DFT results

rhombohedral lead metastannate [R-3, No. 148] / RS-DDH / calculated widest gap near the Fermi level: 4.977 eV / calculated gap between filled and empty levels: 4.977 eV [observed: PbSnO3 (Fd-3m): band gap 2.8 eV (powder, UV-vis diffuse reflectance)]
monoclinic C1 Nb1 Ti2(100) surface [C2/m, No. 12], film thickness 9.9 Å / PET-OMat-S (machine-learned potential) / surface energy: 1.8 J/m²